First-principles data

SCAN gives W2Pt2S3Se5 in Pm (remark: doubtful: it includes the strain energy of another functional's geometry) a formation energy of -0.46 eV per atom.

DFT (r2SCAN) predicts that Cu3AgPb2Te6 in P1 (+1.5% uniaxial strain along [001]) has a volume of 31.1 Å³ per atom.

mBEEF gives F6 Fe1 Ni1 in R-3 a density of states within about 0.2 eV of the Fermi level of 0.211 states/eV per atom, a spin polarisation near the Fermi level of 100 % and a largest spin moment on one atom of 4.027 μB.

DFT (r2SCAN) gives C1 Nb3 Sn1 in Cmcm a formation energy of -0.45 eV per atom.

DFT (r2SCAN) predicts that Br1 N3 Pb1 in P21/m (with the lattice vectors of PbN3Cl) has a mean distance to the nearest neighbour of 1.851 Å and a mean distance from the Br site to its 16 nearest neighbours of 3.343 Å.

hybrid DFT (HSE06) predicts that FeCN2 in Cmcm has a largest spin moment on one atom of 3.536 μB.

DFT (PBEsol) predicts that Pd1 Zn4 in Immm (with the lattice vectors of PdCu4) has a bulk modulus of 232 GPa.

DFT-LDA predicts that Lu1 Ni1 Si2 in Cmcm has a density of states within about 0.2 eV of the Fermi level of 0.537 states/eV per atom.

PET-MAD-S 1.6 (machine-learned potential) gives AlNbCN in P-6m2 a formation energy of -0.76 eV per atom.

TASK predicts that Cu1 F6 Ge1 in P-31c has a theoretical band gap of 0.00 eV.

SOGGA gives FeRhPtAu5 in Pmm2 a formation energy of 0.10 eV per atom.

hybrid DFT (HSE06) gives Mg6 S3 Se1 Te2 in Cm a theoretical smallest direct gap of 2.682 eV.

DFT (PBEsol) gives Mn1 Ni4 Pt3 in P4/mmm (remark: not the ground state) a volume of 12.5 Å³ per atom.

hybrid DFT (HSE06) predicts that La1 Rb1 Se2 in R-3m (with the lattice vectors of RbLaS2) has a theoretical band gap of 2.86 eV.

WC predicts that Cs1 O5 Rb1 Sb2 in P1 has a mean electron effective mass of 2.01 electron masses.

hybrid DFT (HSE06) predicts that Ag6 Cd1 Ga1 in P4/mmm (remark: without LO-TO splitting) has a highest zone-center phonon frequency of 152 cm⁻¹.

PET-OMat-S (machine-learned potential) predicts that La3YAu4Si4 in C2/m has a volume of 22.8 Å³ per atom.

MACE-MPA-0 (machine-learned potential) predicts that Ag6 Au3 In2 in C2/m has a formation energy of -0.10 eV per atom.

DFT (PBEsol) gives Ag4 Bi1 Pb1 in F-43m a lowest optical phonon at the zone centre (negative if imaginary) of 32.58 cm⁻¹.

HSEsol gives Br1 Ge1 P1 in P63mc (under an applied pressure of 3 GPa) a theoretical band gap of 0.42 eV.

DFT (PBEsol) gives Al4 Cr1 in I4/m (spin-unpolarized) a lattice constant a of 6.454 Å, a lattice constant c of 3.417 Å, a density of 3.731 g/cm³ and a mean distance to the nearest neighbour of 2.612 Å.

mTASK predicts that O6 Pb1 Sn2 Zr1 in P4mm (under an applied pressure of 7.5 GPa) (remark: doubtful) has a hole mass (harmonic mean over directions) of 0.744 m_e.

hybrid DFT (HSE06) gives Co1 Li4 S7 Sn2 in C2 a hole mass (harmonic mean over directions) of 0.715 m_e and a largest spin moment on one atom of 2.594 μB.

SevenNet-0+D3(BJ) (machine-learned potential) gives Al1 Ga1 In1 S6 Sc1 in R3 a shear modulus (Hill average) of 26.82 GPa, a Young's modulus (Hill average) of 70.97 GPa, an elastic constant C11 of 114.1 GPa, an elastic constant C12 of 58.81 GPa, an elastic constant C13 of 39.24 GPa and an elastic constant C33 of 102.8 GPa.

HSE06@PBE predicts that F1 K3 O4 Se1 in I4/mcm has a theoretical band gap of 6.15 eV.

PET-OMAD-S (machine-learned potential) gives Ba2Si3O8 in P21 (-0.75% biaxial strain in the (001) plane) a volume of 15.5 Å³ per atom. As measured, unstrained Ba2Si3O8 (P21) has a volume of 15.67 Å³/atom (diffraction).

SevenNet-l3i5 (machine-learned potential) predicts that Hf2 Nb1 O8 Ti1 in Cm (uniaxial strain ε = +1.2% along [001]) has a volume of 13.5 Å³ per atom.

BLYP gives As4 Si3 in P-43m a lowest optical phonon at the zone centre (negative if imaginary) of 104.3 cm⁻¹.

HSE06+D3 gives Br6 Ca1 Sr2 in C2/m a lattice constant a of 17.50 Å, a lattice constant b of 4.538 Å, a lattice constant c of 7.853 Å, a density of 3.701 g/cm³, a mean distance to the nearest neighbour of 2.971 Å and a β of the conventional cell of 91.50 °.

GW (G0W0@HSE06) predicts that Ag2O3 in Fdd2 (+1% biaxial strain in the (100) plane) has a theoretical smallest direct gap of 1.978 eV.

hybrid DFT (HSE06) gives Ir1 Nb1 Si1 in F-43m a volume of 17.1 Å³ per atom. In the lab, Ir1 Nb1 Si1 (Pnma) shows a volume of 14.76 Å³/atom (diffraction).

PET-MAD-S 1.6 (machine-learned potential) predicts that Au3 Mg5 in Cmmm has a bulk modulus of 66 GPa.